Computed values

## CuInS₂ [Pna2₁]
r²SCAN results
calculated lowest direct band-gap energy E_dir: 0.400 eV
measured: CuInS2 (I-42d): band gap 1.5 eV (optical absorption and thermoreflectance)

## Ca₂YCu₂ [P4/mbm]
r²SCAN results
unit-cell parameter a: 7.466 angstrom
lattice parameter c: 4.491 angstrom

## CsRb₂Au₃SbAs [R3m]
OFR2 results
directional harmonic mean hole mass ⟨1/mh*⟩⁻¹: 0.553 m_0

## CsYbI₃ [Pnma]
HSEsol results
remark: 4f levels left out
calculated lowest direct band-gap energy E_dir: 5.024 eV

## BaCF(010) slab [C2/m], thickness t = 4.3 Å
HSE results
ionisation energy: 5.17 eV

## MgNi₄Ga₃ [R3̄m], Si-for-Ga substitution (8-fold site), on 1 of 12 sublattice sites
r²SCAN results
unit-cell parameter a: 4.098 angstrom
lattice parameter c: 20.15 angstrom
average bond length at the dopant site (8 nearest neighbors): 2.374 angstrom
per-atom volume change ΔV/V0: -0.370 %

## Al₃As₂Sb(101̄0) slab [P6₃mc], thickness t = 3.6 Å
GGA-PBEsol results
ionisation energy: 5.08 eV

## ScNiAl2 [Cmcm], (001) surface, 13.3 Å film
GAM results
work function Φ: 3.86 eV

## YMn₂B₂ [I4/mmm], neutral Mn-on-Y antisite, 25-atom supercell, elemental reference states
MACE-MPA-0 (machine-learned potential) results
formation energy: 2.68 eV

## TiMo2TaSi4 [Pmm2], neutral Mo-on-Ti antisite, 32-atom cell
GGA-PBEsol results
DOS within ~0.4 eV of EF: 0.517 states/eV per atom

## WTi₂Si₂C₅ [R3m], Ge-for-C substitution (site 3 of 5), on 1 of 20 sublattice sites
r2SCAN+SOC results
DOS within ~0.4 eV of EF: 0.286 states/eV per atom

## Ta₄WMn₅(110) slab [P4/mmm], thickness t = 8.5 Å
r²SCAN results
surface energy σ: 3.21 J m⁻²

## BaMgGa₃ [I4̄m2], neutral Ba-on-Mg antisite, cell size N_atoms = 25
HSEsol results
DOS within ~0.4 eV of EF: 0.323 states/eV per atom

## SrIn2O4 [Fd-3m]
r²SCAN results
enthalpy of formation: -2.18 eV per atom

## Fe₂PdAl₂B₂ [Cmmm]
r²SCAN results
enthalpy of formation: -0.46 eV per atom

## TaNbRh6 [P4/mmm]
LDA results
remark: doubtful: it includes the strain energy of another functional's geometry
mixing energy relative to TaRh₃ and NbRh₃ in the Pm3̄m structure: 0.584 meV/atom